First-principles data

With DFT-r2SCAN, we obtain for tetragonal Ca4ZnO5 [#79] an average Ca Bader charge of 1.53 e, an average Zn Bader charge of 1.23 e and an average O Bader charge of -1.47 e. With DFT-r2SCAN, we obtain for tetragonal Mg3PdCu2 [#123] an ε2^inter(3 eV) of 5.8 and an ε2^inter(5 eV) of 4.0. With DFT-r2SCAN, we obtain for tetragonal SrGeN [#129] an average QTAIM atomic volume of Sr of 17.4 Å³, an average QTAIM atomic volume of Ge of 19.9 Å³ and an average QTAIM atomic volume of N of 18.4 Å³. With DFT-r2SCAN, we obtain for monoclinic Ba2YbAmO6 [#12] (remark: One compound that might be among its lowest competing phases, Yb15AmO24 (structure by analogy, space group C2, with 40 atoms in its primitive cell), went uncalculated, so the energy above the hull may be too low) a formation energy relative to the convex hull of 0.0 meV atom⁻¹. With DFT-r2SCAN, we obtain for tetragonal Ba2SrCu2HgO6 [#123] a computed minimum direct band gap of 1.13 eV and a bandgap calculated with spin–orbit coupling (SOC) of 0.25 eV. Calculations on PbInPuBr6 [P-31c] with r2SCAN+rVV10 yield a formation energy relative to the convex hull of 50 meV atom⁻¹, a crystal binding energy relative to isolated atoms of 3.37 eV/atom, a volumetric mass density of 5.16 g cm⁻³ and a formation energy per atom including spin-orbit coupling of -1.284 eV/atom. Calculations on hexagonal BN with r2SCAN+rVV10 shifted to the HSE06 gap yield a long-wavelength refractive index of 1.94, an electronic contribution to the dielectric constant of 3.78, a RI at 589 nm of 1.99, a Δn(λ → ∞) of 0.393, a Δn(589 nm) of 0.430 and a constringence of 32. Experimentally, it has a refractive index of 1.8 (hexagonal (graphite-like), 300 K, infrared), an electronic permittivity of 2.86 (hexagonal (hBN), along c, optical measurements) and a size of the birefringence of 0.9 (hexagonal layered (hBN), single crystal, at 250 nm, optically negative, imaging spectroscopic ellipsometry). Calculations on tetragonal Ba(NH2)2 [#141] with DFT-r2SCAN yield a non-SOC r2SCAN band gap of 2.54 eV. Calculations on cubic MgPt3 [#221] with DFT-r2SCAN yield a second-order elastic constant C11 of 282 GPa, a second-order elastic constant C12 of 167 GPa and a second-order elastic constant C44 of 112 GPa. Calculations on orthorhombic TaNb2Au [#65] with DFT-r2SCAN yield a computed band-gap energy of 0.00 eV. Calculations on orthorhombic KBa2PaS5 [#71] with r2SCAN+rVV10 yield an effective mass of electrons of 4.20 mₑ. Calculations on Cu10ZnFe4Sn5S20 [I-42m] with r2SCAN shifted to the HSE06 gap yield a n(E ⊥ c) at 589 nm of 3.47 and a refractive index along the c axis at 589 nm of 3.69.